Benchmark for HfNiGa2 (I4mm)

Volume. Calculations give 14.96 Å³/atom with DFT (r2SCAN). In the lab it is 15.16 Å³/atom (diffraction).